| compound | symmetry | system | experimental value | method | remark | result |
|---|---|---|---|---|---|---|
| BaSrAlTaO6 | F-43m | - | - | DFT-LDA | doubtful | harmonic average of the effective mass of holes over crystal directions 1.121 m₀ |
| tetragonal Sc2InN3 | I4/mmm, tetragonal | - | - | DFT-LDA | - | V/N 11 Å3/atom |
| tetragonal MnZnCo2Se4 | P-42m, tetragonal | - | - | PBEsol+DMFT | - | largest local d moment surviving at long times in the paramagnet 4.654 μB; largest instantaneous d-electron local moment 4.689 μB |
| rhombohedral Au2LiZn4 | R-3m, rhombohedral | - | - | r²SCAN | - | enthalpy of formation -0.3 eV/atom |
| bismuthinite (Bi2S3) | Pnma | -0.8% uniaxial strain along [001] | unstrained Bi2S3 (Pnma): volume = 25.35 Å³/atom (diffraction) | r²SCAN+D3(BJ)-ATM | - | V/N 25 Å3/atom |
| Sr2P2O7 | C2/m | +3.38% shear strain between [001] and [010] | - | HSE | - | calculated energy gap 6.7 eV |
| triclinic H2InCl5 | P1, triclinic | - | - | HSE06+D3(BJ) | - | electron effective mass m* 0.74 m₀ |
| MgZn3Se3Te | P3m1 | +0.5% biaxial strain in the (11-20) plane | - | PET-OMAD-S (machine-learned potential) | without LO-TO splitting | highest phonon wavenumber at q = 0 (without LO–TO splitting) 296 cm⁻¹ |
| monoclinic In3BAs3Sb | Pm, monoclinic | - | - | GGA-PBEsol | - | lowest Γ-point phonon frequency excluding acoustic modes (imaginary reported as negative) 24.71 cm⁻¹ |
| CdTl4P4S | R3m | - | - | BEEF-vdW | - | V/N 29 Å3/atom |
| tetragonal BaAg3Ga | I4mm, tetragonal | - | - | optB86b-vdW | - | electronic DOS in a window of about ±0.2 eV centered on the Fermi energy 0.499 states/eV per atom |
| tetragonal AlB2N2P | I-4m2, tetragonal | +3% uniaxial strain along [001] | - | PBEsol on HSE06 bands+SOC | - | μn (directional avg., T = 300 K) 342.8 cm²/(V s); electron mobility along the stress direction at 300 K 89.30 cm²/(V s); mean transverse electron mobility (⊥ to the loading axis, 300 K) 469.5 cm²/(V s); direction-averaged hole drift mobility at 300 K 134.1 cm²/(V s); hole mobility along the stress direction at 300 K 61.32 cm²/(V s); μp (⊥ stress, avg., 300 K) 170.6 cm²/(V s) |
| rhombohedral Ca2LaTaO6 | R-3, rhombohedral | - | - | r²SCAN+SOC | - | V/N 14 Å3/atom |
| rhombohedral RaPdI6 | R-3m, rhombohedral | - | - | LAK | - | electronic DOS in a window of about ±0.2 eV centered on the Fermi energy 0.218 states/eV per atom |
| rhombohedral CaInSeS | R3m, rhombohedral | - | - | HSE | - | Debye temperature (elastic) 264.9 K |
| monoclinic Ta3Nb3As3Sb2P | C2, monoclinic | - | - | GGA-PBEsol | without LO-TO splitting | highest phonon wavenumber at q = 0 (without LO–TO splitting) 360 cm⁻¹ |
| tetragonal Rh2NiInB | P4/mmm, tetragonal | - | - | r²SCAN | - | enthalpy of formation -0.4 eV/atom |
| TiIr | P4/mmm | - | - | r²SCAN+rVV10 | - | electronic DOS in a window of about ±0.2 eV centered on the Fermi energy 0.873 states/eV per atom; mean Fermi speed 4.546 10⁵ m/s; E − E(Cmmm) 25.51 meV per atom |
| tetragonal LaYAgMg | P4mm, tetragonal | - | - | r²SCAN | - | ρ_calc 5.455 g/cm3; average nearest-neighbor distance ⟨dNN⟩ 3.220 Å; a 3.803 Å; c-axis length 7.577 Å; average Mg-site bond length (13 nearest neighbors) 3.493 Å |
| monoclinic Ta2Nb3VAsP5 | Cm, monoclinic | - | - | DFT-LDA | doubtful: it includes the strain energy of another functional's geometry | mixing energy relative to Ta2Nb4AsP5 and Ta2V4AsP5 in the Cm structure 16.48 meV per atom |
| Sb2OSSe | C2/m | - | - | rVV10 | - | calculated energy gap 1.0 eV |
| Hf8Ir2AgAu | I4/mmm | - | - | mBEEF | - | enthalpy of formation -0.5 eV/atom |
| CuInSe2 | R3m | - | CuInSe2 (I-42d): volume = 24.26 Å³/atom (diffraction) | DFT-LDA | - | V/N 23 Å3/atom |
| tetragonal Ga4P2AsSb | I-42m, tetragonal | - | - | r²SCAN+rVV10 | - | electron effective mass m* 0.11 m₀ |
| tetragonal La2W4SiGe3C2 | I4mm, tetragonal | +0.8% uniaxial strain along [110] | - | GGA-PBEsol | - | lowest Γ-point phonon frequency excluding acoustic modes (imaginary reported as negative) 82.17 cm⁻¹ |
| trigonal PtCuSb2 | P-3m1, trigonal | on the lattice of NiCuSb2 | - | GGA-PBEsol | - | electronic DOS in a window of about ±0.2 eV centered on the Fermi energy 0.333 states/eV per atom |
| tetragonal TaNb2Bi3 | I41md, tetragonal | - | - | revTPSS | doubtful: it includes the strain energy of another functional's geometry | enthalpy of formation 0.3 eV/atom |
| Ta3Mo3Ge2Si | P-62m | - | - | HSE | - | calculated energy gap 0.0 eV |
| δ-TaNO | - | -3% biaxial strain in the (001) plane | unstrained TaNO (P21/c): highest zone-centre phonon = 835 cm⁻¹ (powder, Raman at ambient conditions) | GGA-PBEsol | without LO-TO splitting | highest phonon wavenumber at q = 0 (without LO–TO splitting) 777 cm⁻¹ |
| MgHg2Se2Te | Imm2 | - | - | SCAN0 | - | V/N 30 Å3/atom |
| orthorhombic InNbO4 | Pnc2, orthorhombic | +1.2% biaxial strain in the (001) plane | - | r²SCAN+D3(BJ) | - | lowest Γ-point phonon frequency excluding acoustic modes (imaginary reported as negative) 127.3 cm⁻¹; one-third of the trace of the high-frequency dielectric tensor 4.870; long-wavelength refractive index n∞ averaged over polarisation directions 2.207 |
| RbNa2Sc3Se6 | Cm | - | - | r²SCAN | doubtful | electron effective mass m* 0.87 m₀ |